Computed values

formula & symmetry & system & theory & remark & result & observed \\
\hline
trigonal Ge2 Si1 & P3m1 & uniaxially strained by -0.75% along [11$\bar{2}$0] & HSE06@PBE & - & theoretical direct gap E$_g$,dir 1.139 eV & - \\
ilmenite-type ZnSiO3 & R-3 & - & rigid-ion Morse (force field) & - & bulk modulus 199 GPa & bulk modulus 216 GPa (powder, static compression to 12 GPa) \\
L10 NiFe & P4/mmm & started as Cmmm & LDA & - & net magnetic moment μ 1.6 Bohr magnetons per atom & Fe0.5Ni0.5 (alloy, Fm-3m): saturation moment per atom 1.65 μB (magnetisation) \\
trigonal Al3 N1 P2 & P3m1 & - & PBEsol & - & density 2.579 g/cc; ⟨d$_{NN}$⟩ 2.131 Å; cell length a 3.605 Å; lattice constant c 8.978 Å; average distance from the Al site to the atoms in its nearest-neighbour shell 2.206 Å & - \\
hexagonal Co1 Mn1 Sn1 & P6$_3$/mmc & - & optB86b-vdW & - & theoretical bandgap energy 0.0 eV & - \\
trigonal Al3 In3 N5 P1 & P3m1 & +1.6% (0001) biaxial strain & r²SCAN & - & theoretical bandgap energy 0.0 eV & - \\
orthorhombic nickel monoaluminide & Pnma & - & PET-OMat-S (machine-learned potential) & - & V/N 12 Å^3/atom & NiAl (Pm-3m): volume 11.96 Å³/atom (diffraction) \\
orthorhombic Ge1 Si1 Sn1 & Imm2 & uniaxially strained by +1% along [100] & PBE & - & theoretical bandgap energy 0.0 eV & - \\
cubic SrSnO3 & Pm-3m & at 4 GPa & r²SCAN+SOC & - & electron band mass 0.24 m_0 & - \\
HfTi2VO8 & Cmmm & +1.6% biaxial strain in the (010) plane & LDA & doubtful: the average over energy may be far from the value at the Fermi level itself, and can even change the other way & D(E) averaged from about 0.4 eV below to about 0.4 eV above E$_F$ 0.295 states/eV per atom; spin polarisation in the vicinity of the Fermi level 76.58 % & - \\
RuPt & P-6m2 & - & SCAN & - & D(E) averaged from about 0.2 eV below to about 0.2 eV above E$_F$ 1.320 states/eV per atom; average Fermi velocity 3.712 10⁵ m/s & - \\
orthorhombic Al1 B1 N2 & Pmma & - & HSE06 & - & theoretical bandgap energy 3.6 eV & - \\
cubic BaCl2 & Fm-3m & +1% uniaxial strain along [001] & PBEsol & doubtful & electron band mass 0.89 m_0 & - \\
trigonal N3 Nb2 V1 & P$\bar{3}$m1 & P = 1.5 GPa & PW91 & - & D(E) averaged from about 0.2 eV below to about 0.2 eV above E$_F$ 0.604 states/eV per atom & - \\
ZrNCl & - & sheet, +2.4% biaxial strain in its plane & PBEsol & - & IP 6.6 eV & - \\
trigonal B2 N1 P1 & P3m1 & - & LDA & - & E$_{form}$ -0.4 eV/atom & - \\